Calculated properties

Sn2NbTl (P63mc); PBE; atomic volume: 24.3 Å³ per atom
TaMo (Cmmm); revPBE; near-Fermi-level density of states (DOS, window half-width ≈ 0.2 eV): 0.731 states/eV per atom; average Fermi velocity: 6.460 10⁵ m/s
MoWN2 (P3m1); PET-MAD-S 1.6 (machine-learned potential); Hill shear modulus: 64.40 GPa; polycrystalline Young's modulus (Hill): 177.5 GPa; elastic modulus C11: 313.9 GPa; elastic modulus C12: 122.0 GPa; elastic modulus C13: 263.9 GPa; elastic modulus C33: 546.4 GPa
MnTiSr2O6 (P4/mmm); PBE (remark: not the ground state); maximum site-projected spin moment: 2.623 μ_B
Al2Hf5C3 (R-3m), -3.6% equibiaxial strain in (0001); SevenNet-0 (machine-learned potential); strain energy: 29.17 meV/atom; ⟨σ_∥⟩ (tension positive): -8.381 GPa
CrCuS2 (R-3m), -1% [0001] uniaxial strain; PBEsol; hole eff. mass (directional harmonic avg.): 0.504 m0; maximum site-projected spin moment: 2.816 μ_B; strain energy: 1.287 meV/atom; uniaxial stress σ (positive in tension): -2.302 GPa; vs experiment: unstrained CrCuS2 (R3m): ordered moment 2.37 μB (for Cr, by neutron diffraction)
TiSrO3 (Imma), -2.4% equibiaxial strain in (001); PBE; cell length a: 5.436 Å; unit-cell edge length b: 7.680 Å; lattice parameter c: 5.666 Å; ρ_calc: 5.152 g cm⁻³; average distance from each atom to its closest neighbor: 2.079 Å; shortest Ti–X distance (X in the first shell): 1.934 Å; vs experiment: unstrained TiSrO3 (perovskite, Pm-3m): density 5.12 g/cm³ (from unit-cell volume)
L12 Ag3Mg (Pm-3m); revPBE; average Fermi velocity: 11.93 10⁵ m/s
Sn7Ge (P-43m), +0.75% biaxial strain in the (110) plane; GFN1-xTB (tight binding); strain energy: 1.146 meV/atom; ⟨σ_∥⟩ (tension positive): 0.685 GPa
H2PbFe2As2O10 (C2/m), spins ferromagnetic; LDA (remark: doubtful: it includes the strain energy of another functional's geometry); formation enthalpy: -1.33 eV per atom
WSSe (R3m); PBE+D3(BJ); atomic volume: 18.6 Å³ per atom
TaMo3N4 (R-3m), at 3 GPa; PBE; volume strain ε_V: -0.910 %
ZrTiPb2O6 (Pmm2); optB88-vdW; formation enthalpy: -2.74 eV per atom
WTaSe4 (P-3m1), on the lattice of WTaS4; rVV10; K_0: 103 GPa
BiAsSe2Te, sheet; PBE (remark: doubtful); valence band maximum below the vacuum level: 5.61 eV
SnAgNi2 (Fm-3m); LDA; formation enthalpy: -0.11 eV per atom
ferroelectric LiNbO3 (R3c); PBE; formation enthalpy: -2.62 eV per atom; vs experiment: formation enthalpy -1365.2 kJ/mol, or -2.8299 eV/atom (hexagonal, 298 K)
WC-type MoN; PET-MAD-S 1.6 (machine-learned potential) (remark: doubtful: it includes the strain energy of another functional's geometry); formation enthalpy: -0.44 eV per atom; vs experiment: MoN (phase not stated): formation enthalpy -17 kcal/mol
PtRbCsCl6 (F-43m); PBEsol; calculated band gap: 1.88 eV
marcasite-type RuTe2; PBE+rVV10L; atomic volume: 23.1 Å³ per atom; vs experiment: volume 22.66 Å³/atom (diffraction)
Gd3MnAlS7 (P63); PBE+U; magnetic moment per atom: 0.00 Bohr magnetons per atom
L12 Ni3Fe (Pm-3m), +0.5% [111] uniaxial strain; PBE; near-Fermi-level density of states (DOS, window half-width ≈ 0.2 eV): 0.767 states/eV per atom; average Fermi velocity: 3.149 10⁵ m/s; spin polarisation near the Fermi level: -60.88 %; maximum site-projected spin moment: 2.902 μ_B; strain energy: 0.235 meV/atom; uniaxial stress σ (positive in tension): 1.529 GPa; vs experiment: unstrained Ni3Fe (Pm-3m): ordered moment 2.97 μB (for Fe, neutron diffraction)
Bi2BrICl4, sheet, +1.5% biaxial strain in its plane; PBE (remark: doubtful); conduction band minimum below the vacuum level: 4.28 eV
trigonal Se, [11-20] axis strained by +3%, remaining dimensions unchanged; PBE+D3(BJ); strain energy: 1.936 meV/atom; uniaxial stress σ (positive in tension): 0.878 GPa
MnCl2 (R-3m), lattice fixed to that of NiCl2; LDA; magnetic moment per atom: 1.67 Bohr magnetons per atom
MgHgZn6S8 (P3m1); PBE+D3(BJ); average electron effective mass: 0.19 m0
CoPt3GeSi3 (Pm); r2SCAN+rVV10; near-Fermi-level density of states (DOS, window half-width ≈ 0.2 eV): 0.278 states/eV per atom
SrS (Fm-3m), lattice fixed to that of SrSe; PBEsol; Hill shear modulus: 26.90 GPa; polycrystalline Young's modulus (Hill): 63.07 GPa; elastic modulus C11: 69.58 GPa; elastic modulus C12: 13.36 GPa; elastic modulus C44: 26.12 GPa
AlAu (Pm-3m); LDA; near-Fermi-level density of states (DOS, window half-width ≈ 0.2 eV): 0.349 states/eV per atom; average Fermi velocity: 10.62 10⁵ m/s; total-energy difference E − E_Cmmm: 24.21 meV/atom
Sc4SeTe5 (Cm); r²SCAN; calculated E_g^dir: 0.649 eV
W3ReSe4Te4 (P3m1); LDA; calculated band gap: 0.00 eV
C14 Laves phase ThMn2 (P63/mmc); MACE-MPA-0 (machine-learned potential); atomic volume: 17.2 Å³ per atom